hexagonal Mn3Pb in P63/mmc by HISS (remark: doubtful) => average volume per atom 20.9 Å³/atom
MgZnO2 in P4/mmm, -3% uniaxial strain along [110] by rigid-ion Morse (force field) => average volume per atom 9.2 Å³/atom
CsTaTeO6 in P312 by MACE-MPA-0 (machine-learned potential) => average volume per atom 19.3 Å³/atom
ZrPtSSe3 in P3m1, +1.5% biaxial strain in the (0001) plane by rVV10 => average volume per atom 23.9 Å³/atom
orthorhombic Li2HgSiSe2Te2 in Fmm2 by PET-MAD-S 1.6 (machine-learned potential) => average volume per atom 27.3 Å³/atom
tetragonal SrFe2P2 in I4/mmm by LDA => average volume per atom 15.4 Å³/atom
orthorhombic ordered Cs0.75K0.25H in Cmmm by LDA => average volume per atom 27.2 Å³/atom
V2GaC in R-3m by LAK => average volume per atom 12.3 Å³/atom
rhombohedral Li4HgN2 in R-3m by PBEsol => average volume per atom 10.9 Å³/atom
tetragonal Sc2FePd in P4/mmm by r2SCAN => average volume per atom 16.3 Å³/atom
tetragonal CoIn2Cu in P4/mmm by SevenNet-0 (machine-learned potential) (remark: not the ground state) => average volume per atom 16.2 Å³/atom
rhombohedral MoB3 (molybdenum triboride) in R-3m by PBEsol => average volume per atom 9.0 Å³/atom
LaAgOSe in P4/nmm by MS1 => average volume per atom 20.0 Å³/atom
Pt3Rh in Pm-3m, at 2 GPa by SCAN => average volume per atom 14.3 Å³/atom
rhombohedral Rb2K2BeAs2 in R-3m by PBEsol => average volume per atom 35.5 Å³/atom
tetragonal CaNiGeSi2 in I4mm by HISS => average volume per atom 16.3 Å³/atom
SrLa2AlN in P4/mmm by HSE06 => average volume per atom 27.1 Å³/atom
rhombohedral CaCuF6 in R-3 by SevenNet-l3i5 (machine-learned potential) => average volume per atom 14.0 Å³/atom
trigonal YZr3Al8 in P3m1 by r²SCAN+D3(BJ) => average volume per atom 17.9 Å³/atom
triclinic B6N2P2SbAs in P1 by PET-MAD-S 1.6 (machine-learned potential) => average volume per atom 11.9 Å³/atom
MgCdZn in Imma by HSE06 => average volume per atom 19.6 Å³/atom
PbSe2 in I4/mcm by sX-LDA => average volume per atom 25.9 Å³/atom
rhombohedral CaSc2TiO6 in R-3 by r2SCAN => average volume per atom 13.2 Å³/atom
tetragonal BaGeP2 in I-42d by SevenNet-0 (machine-learned potential) => average volume per atom 26.2 Å³/atom
NaIO3 in R3c by optPBE-vdW => average volume per atom 15.9 Å³/atom; vs experimental value: NaIO3 (Pna21): volume = 14.94 Å³/atom (diffraction)
tetragonal Ga2SiS in I-42d, uniaxial [100] strain of +1% by r²SCAN-L => average volume per atom 21.7 Å³/atom
tetragonal CuGa2AsS2 in I-4m2, uniaxial [100] strain of -1% by PBEsol => average volume per atom 19.6 Å³/atom
tetragonal Al8NP7 in P-4m2 by MS1 => average volume per atom 19.0 Å³/atom
tetragonal ordered TiGe0.25Si1.75 in P4mm by MS-PBEl => average volume per atom 14.5 Å³/atom
tetragonal In2Al2P3As in P-4m2 by PBEsol => average volume per atom 23.4 Å³/atom
orthorhombic ordered Cd0.75Mg0.25O in Pmmm by HSE06 => average volume per atom 12.3 Å³/atom
trigonal BaCa2Br6 in P-31m by HSE06 => average volume per atom 37.5 Å³/atom